First-principles data

* SnSSe in P63mc, #186, biaxial ε∥ = +1%, (0001) plane: PET-OMat-S+D3(BJ) (machine-learned potential) lowest optical phonon at the zone centre (negative if imaginary) 26.10 cm⁻¹
* Ba2Au4InSi3 in P-4m2, #115: mBEEF energy of formation -0.5 eV per atom
* In2ZnN in Cmcm, #63, [100] axis strained uniaxially by +3%: DFT (PBEsol) volume 17 Å³ per atom
* Ca2NiCu3Ga4 in P-4m2: r2SCAN meta-GGA volume 17 Å³ per atom
* TiMo3W2PtAl in Pm: HSE06 hybrid DFT calculated band gap 0.0 eV
* Fe5PtPdNi in Amm2, #38, biaxial ε∥ = -0.5%, (001) plane: PBEsol+DMFT largest lasting moment of a d shell in the paramagnet 2.234 μB, largest instantaneous moment of a d shell 2.600 μB
* chalcopyrite copper gallium diselenide in I-42d, #122, biaxial ε∥ = +1.6%, (110) plane: DFT (PBEsol) (remark: doubtful: the gap is so narrow that the bands may be crossed or inverted) calculated smallest direct gap 0.059 eV [lab value: unstrained CuGaSe2 (chalcopyrite, I-42d): band gap 1.65 eV (298 K)]
* C4H6Cl10Ge4 in P-1, #2: rVV10 volume 19 Å³ per atom
* Hf2MoGe2 in P4/mbm, #127: DFT (PBEsol) elastic constant C33 262.0 GPa, elastic constant C44 129.0 GPa, Poisson's ratio (Hill average) 0.266, longitudinal speed of sound in a polycrystal 5.086 km/s, transverse speed of sound in a polycrystal 2.870 km/s, elastic Debye temperature 369.4 K
* Ba3ZnAs2O in P4/mmm: DFT (PBEsol) (remark: doubtful: the gap is so narrow that the bands may be inverted) mean electron mass 0.41 electron masses
* InNbS3 in P21/m, #11, +1% biaxial (100) strain at constant perpendicular cell length: DFT-LDA calculated band gap 0.0 eV
* C7H10O5 in P21, #4, at 2 gigapascals: PET-MAD-S 1.6+D3(BJ) (machine-learned potential) (remark: without LO-TO splitting) top optical phonon 3299 cm⁻¹
* La3Ga5SnO14 in P321, #150, biaxial ε∥ = -2%, (0001) plane: r2SCAN meta-GGA volume 13 Å³ per atom [lab value: unstrained La3Ga5SnO14 (P321): volume 13.19 Å³/atom (diffraction)]
* Y2CoTiO6 in R-3, #148: r²SCAN-L density of states within about 0.2 eV of the Fermi level 0.809 states/eV per atom, spin polarisation near the Fermi level -23.41 %, largest spin moment on one atom 1.772 μB
* Ti2Mo8AlNi in P-1: r²SCAN+rVV10 density of states within about 0.4 eV of the Fermi level 0.914 states/eV per atom
* CdZn4Se2Te3 in C2/m, #12, at 1.5 gigapascals: LAK density of states within about 0.2 eV of the Fermi level 0.198 states/eV per atom